Calculated properties

* ScZrF<sub>6</sub> (space group Fm-3m): hybrid DFT (HSE06) volume 17.5 Å³/atom
* CsPbBr<sub>3</sub> (cesium lead bromide) (space group R-3c), +1.5% biaxial strain in the (0001) plane: DFT (r2SCAN) volume 41.3 Å³/atom; vs measured: unstrained CsPbBr3 (Pnma): volume = 39.66 Å³/atom (293 K, diffraction)
* KRbLi<sub>2</sub>Cd<sub>2</sub>O<sub>4</sub> (space group Cm): MACE-MPA-0 (machine-learned potential) volume 15.8 Å³/atom
* GeSi<sub>3</sub> (space group I-42d), -1.5% uniaxial strain along [100]: LC-ωPBE volume 19.9 Å³/atom
* GaInAsSb (space group P3m1), +1.5% biaxial strain in the (11-20) plane: BEEF-vdW volume 31.2 Å³/atom
* Li<sub>2</sub>RuGa<sub>3</sub> (space group R-3m): hybrid DFT (HSE06) volume 16.1 Å³/atom
* Sb<sub>3</sub>Al<sub>2</sub>N<sub>5</sub> (space group I-4m2): DFT-PBEsol volume 14.6 Å³/atom
* GePb<sub>5</sub>C<sub>2</sub> (space group Pmm2): hybrid DFT (HSE06) volume 26.0 Å³/atom
* In<sub>5</sub>Al<sub>2</sub>AsSb<sub>6</sub> (space group R3m): HSE03 volume 32.5 Å³/atom
* Sn<sub>3</sub>Ge<sub>3</sub>Si<sub>4</sub> (space group R3m): N12 volume 24.5 Å³/atom
* Mn2Fe7 (space group P-31m): TM (remark: not the ground state; doubtful: the cells may be in different spin or electronic states, so their differences needn't come from the stated change) volume 10.1 Å³/atom
* Sn<sub>2</sub>Ge<sub>2</sub>RuP<sub>4</sub> (space group P1): SG4 volume 19.5 Å³/atom
* Ti<sub>2</sub>Si<sub>2</sub>TeSe (space group P4mm): DFT (r2SCAN) (remark: doubtful: it relaxed to a cell whose proportions differ from the given one's by over 8%) volume 19.0 Å³/atom
* Pb<sub>4</sub>SnSe<sub>2</sub>Te<sub>3</sub> (space group R3m), -3% biaxial strain in the (0001) plane: DFT-PBEsol volume 30.0 Å³/atom
* SrAuIn<sub>2</sub>Ge (space group I4mm): rev-vdW-DF2 volume 24.9 Å³/atom
* Zn<sub>2</sub>In (space group Cmcm): DFT (r2SCAN) volume 18.3 Å³/atom